Calculated properties

| formula | space group | system | theory | remark | result | observed |
|---|---|---|---|---|---|---|
| CaPtGe | No. 62 | - | PBE | - | volume 20.1 Å3/atom | volume = 19.59 Å³/atom (diffraction) |
| MoSe2, doped with 10^20.55 cm⁻³ Nb, grown at 900 °C with anion share 0.7 | - | - | Our DFT code (r²SCAN) | - | log10 of the p-type carrier density in 1/cm³ 20.55; log10 dopant solubility [cm^-3] 20.85; supersaturation Δμ -0.178 eV | - |
| Rb₃GaAs₂ | No. 72 | - | HSE06 | - | calculated minimum vertical gap between the valence and conduction bands 0.90 eV | - |
| NaCu₃TiSe₄ | No. 215 | - | r2SCAN | - | volume 22.4 Å3/atom | - |
| LiBiCr₂O₈ | No. 146 | - | r²SCAN+rVV10 | - | volume 15.1 Å3/atom | - |
| Ge–45% Si alloy with aluminum doping of 10^17.8 cm⁻³, grown at 600 °C under a hydrogen partial pressure of 10^−1 bar and post-annealed at 300 °C | - | - | HSE (25% exact exchange in Si, 33% in Ge) defect energies with mass action | in holes, at the solubility limit | log10 doping limit (cm⁻³) 19.51 | - |
| ThRu₃B₂ | No. 191 | - | PBE | - | volumetric mass density 11.30 g cm⁻³; E_hull (compound itself excluded from the hull) -5 meV atom⁻¹; cohesive energy (E_coh) 7.01 eV/atom; Fermi-level density of states 0.81 per eV per atom | - |
| Sr2Cu2O5 | P4/mmm | - | r2SCAN | - | volume 12.3 Å3/atom | - |
| naldrettite (Pd₂Sb) | - | - | r2SCAN | - | volume 17.6 Å3/atom | - |
| Sr₃Pd₂As₂ | No. 12 | - | r2SCAN | - | formation energy -0.86 eV/atom | - |
| magnesium-doped InP with a dopant concentration of 10^19.6 cm⁻³, grown at 1000 °C and anion share 0.65 | - | - | VASP (PBEsol with hybrid band edges) | - | log10 of the p-type carrier density in 1/cm³ 18.34; log10 dopant solubility [cm^-3] 19.32; supersaturation Δμ 0.0536 eV | - |
| Ag(100)\|NiO\|MnO at +2% strain | - | - | VASP (PBE+U) | - | work function (WF) 2.81 eV; ordering energy (ΔE_ord) 39.6 meV; work of separation W_sep 0.477 J m⁻² | - |
| Cu₄ZrS₄ | No. 111 | - | HSE06+D3 | - | calculated minimum vertical gap between the valence and conduction bands 2.40 eV; volumetric mass density 4.74 g cm⁻³; E_hull (compound itself excluded from the hull) 124 meV atom⁻¹ | - |
| LiHfGe | No. 129 | - | PBE | - | magnetization M 0.00 Bohr magnetons per atom | - |
| BeSiAs₂ | No. 26 | - | r2SCAN | - | volumetric mass density 4.10 g cm⁻³; E_hull (compound itself excluded from the hull) 16 meV atom⁻¹; cohesive energy (E_coh) 3.83 eV/atom | - |
| fluorite cadmium fluoride | No. 225 | - | r2SCAN | - | magnetization M 0.00 Bohr magnetons per atom | - |
| zinc-doped GaSb containing 20 mol% GaAs, with a dopant concentration of 10^19.18 cm⁻³, after growth in 10^−1 bar of hydrogen at 550 °C and anion share 0.5 followed by annealing at 450 °C | - | - | Our DFT code (r²SCAN) | - | log10 of the p-type carrier density in 1/cm³ 19.18; supersaturation Δμ -0.653 eV | - |
| As2O5 | P212121 | Ge on As's site | the study of a defect (r²SCAN, against HSE06's band edges, with one trapped carrier's self-interaction removed) | - | defect formation enthalpy at mid-gap E_F under the growth conditions most favourable to the defect 1.47 eV; E_peak of the acceptor emission 0.94 eV | - |
| 10-µm 4H-BN drift region doped at 5×10^16 cm^-3 | - | - | VASP (mBJ) | an upper limit | log10 tunneling leakage at breakdown -20 A/cm² | - |
| magnesium-doped InAs containing 47 mol% GaAs, with a dopant concentration of 10^19.3 cm⁻³, after growth in 10^−1 bar of hydrogen at 600 °C and anion share 0.9 followed by annealing at 400 °C | - | - | VASP (PBEsol with hybrid band edges) | in holes, at the solubility limit | log10 doping limit (cm⁻³) 18.46 | - |
| NaLiCaI₄ | No. 10 | - | PBE | - | volumetric mass density 3.73 g cm⁻³; E_hull (compound itself excluded from the hull) 17 meV atom⁻¹; cohesive energy (E_coh) 2.82 eV/atom | - |
| potassium magnesium vanadate | No. 62 | - | r2SCAN | - | E_hull (compound itself excluded from the hull) 87 meV atom⁻¹ | - |
| Pt(substrate)/Ni₃/Re₁/Ag₁ strained by −0.2% | - | - | spin-polarised PBEsol | - | work function (WF) 4.84 eV; ideal work of separation of the cap layer 6.35 J m⁻² | - |
| AgMg₂InTe₄ | No. 82 | - | r2SCAN | - | volume 33.9 Å3/atom | - |